According to PET-OMat-S (machine-learned potential), Cd$_{2}$HgTe$_{4}$Zn [Pm] has an atomic volume of 34.7 Å3/atom.

At the MS0 level, Al$_{2}$BaO$_{8}$Si$_{2}$ [P-3] shows an atomic volume of 14.7 Å3/atom. Experimentally, Al2BaO8Si2 (P21/c) has a volume of 14.31 Å³/atom (diffraction).

According to r2SCAN+D3(BJ), AlAs$_{2}$Ga$_{3}$P$_{2}$ [Pmm2] (P = 1.5 GPa) has an atomic volume of 20.9 Å3/atom.

At the TM level, CoN [F-43m] (uniaxial strain ∥ [110]: -3%) shows an atomic volume of 9.4 Å3/atom.

According to DFT (r2SCAN), AuNb$_{6}$Pt [Pm-3] has an atomic volume of 17.5 Å3/atom.

According to DFT (r2SCAN), Al2InGaN4 [Amm2] has an atomic volume of 11.9 Å3/atom.

According to optB88-vdW, LiCuSc2Se4 [I-42m] has an atomic volume of 25.5 Å3/atom.

According to DFT (PBEsol), CsScS2 [P63/mmc] has an atomic volume of 24.7 Å3/atom.